First-principles data

| Crystal | Space group | System | measured | Theory | Remark | Result |
|---|---|---|---|---|---|---|
| (010)-oriented orthorhombic dicalcium manganate surface | Pbam, #55 | 13.9 Å thick film | - | r²SCAN | - | magnetic moment per atom 0.4 μB per atom |
| Y6NiI10 | P-1 | - | - | r2SCAN+rVV10 | - | computed widest band gap in the vicinity of the Fermi level 0.675 eV; computed occupied-unoccupied gap 0.675 eV |
| La2NiO4 | Cmce | - | ordered moment 1.7 μB (for Ni, roughly, by neutron diffraction) | HSE06 | doubtful: the run may have ended in a false, metastable or unconverged electronic or spin state | maximum local spin moment 0.491 μ_B |
| tetragonal SrPd3Si | P4/nmm, #129 | neutral point defect v(Sr), pure-element reservoirs, 40-atom supercell | - | LDA | doubtful: it includes the strain energy of another functional's geometry | formation energy E_f 5.2 eV |
| (010)-oriented monoclinic MnFe3Co surface | Cm, #8 | 3.9 Å thick film | - | r²SCAN | - | magnetic moment per atom 2.9 μB per atom |
| triclinic LiCN4H2O | P-1, #2 | - | - | rVV10 | - | Hill shear modulus 12.11 GPa; VRH Young's modulus 32.50 GPa; Poisson's ratio (Hill) 0.342 |
| In4Al3P4As3 | Cm | Se substituting for As (site 2 of 3), 1 in 9 | - | r2SCAN+SOC | doubtful: it includes the strain energy of another functional's geometry | substitution energy 0.5 eV |
| AlP3 | R-3m | (11-20) surface, 10.6 Å film | - | r²SCAN | - | valence band maximum below the vacuum level 5.2 eV |
| CdHgS2 | Pna21 | - | - | sX-LDA | - | computed E_g (direct) 1.005 eV |
| Sc3C | R-3m | (11-20) surface, 6.5 Å film | - | HSE06 | - | electronic density of states near the Fermi level (within about 0.2 eV) 0.532 states/eV per atom |
| Ca2CuZn4Ge3 | C222 | As substituting for Ge (4-fold site), 1 in 9 | - | HSE06 | - | substitution energy -0.3 eV |
| monoclinic YAl2InN4 | C2/m, #12 | - | - | LDA | doubtful | hole effective mass (harmonic mean over directions) 0.976 mₑ |
| monoclinic lanthanum diselenide | C2/m, #12 | - | LaSe2 (P21/c): band gap 1.06 eV (film, optical transmission) | HSE06 | - | computed widest band gap in the vicinity of the Fermi level 2.029 eV; computed occupied-unoccupied gap 2.029 eV |
| hexagonal TaNiGa | P-6m2, #187 | - | - | optPBE-vdW | doubtful: it includes the strain energy of another functional's geometry | formation energy from the elements -0.3 eV/atom |
| Li2SnPb3Cl10 | P1 | - | - | PBEsol | - | atomic volume 28 Å³/atom |
| Mo3Pd2N | P4132 | (001) surface, 5.1 Å film | - | HSE03 | doubtful: it includes the strain energy of another functional's geometry | surface energy σ 2.8 J m-2 |
| (110)-oriented cubic TiNbVIr surface | F-43m, #216 | 8.7 Å thick film | - | LDA | - | electronic density of states near the Fermi level (within about 0.2 eV) 1.074 states/eV per atom |
| (001)-oriented monoclinic ScGaO3 surface | C2/c, #15 | 10.6 Å thick film | - | HISS | - | electron affinity 2.4 eV |
| (110)-oriented monoclinic V4Mo5 surface | C2/m, #12 | 7.4 Å thick film | - | MACE-MPA-0 (machine-learned potential) | - | surface energy σ 3.2 J m-2 |
| Hf2RuPdBi2 | I-42d | - | - | PET-OMat-S (machine-learned potential) | - | stiffness matrix element C44 46.39 GPa; Poisson's ratio (Hill) 0.322; polycrystalline longitudinal sound velocity 3.798 km/s; polycrystalline shear wave velocity 1.948 km/s; Debye temperature (elastic) 230.4 K |
| KBr2 | C2/m | (010) surface, 7.4 Å film | - | TASK | - | valence band maximum below the vacuum level 6.2 eV |
| (10-10)-oriented hexagonal ordered Mg0.5Zn0.5S0.5Se0.5 surface | P6_3mc, #186 | 3.5 Å thick film | - | AM05 | - | valence band maximum below the vacuum level 6.0 eV |
| (110)-oriented tetragonal Hf2Zr3C2N3 surface | I4/mmm, #139 | 9.2 Å thick film | - | HSEsol | - | workfunction 2.6 eV |
| rhombohedral La4Zr3O12 | R-3, #148 | neutral point defect La(Zr) (site 2 of 2), supercell of 38 atoms | - | TM | - | total spin magnetic moment of the cell 1 μ_B; maximum local spin moment 0.233 μ_B |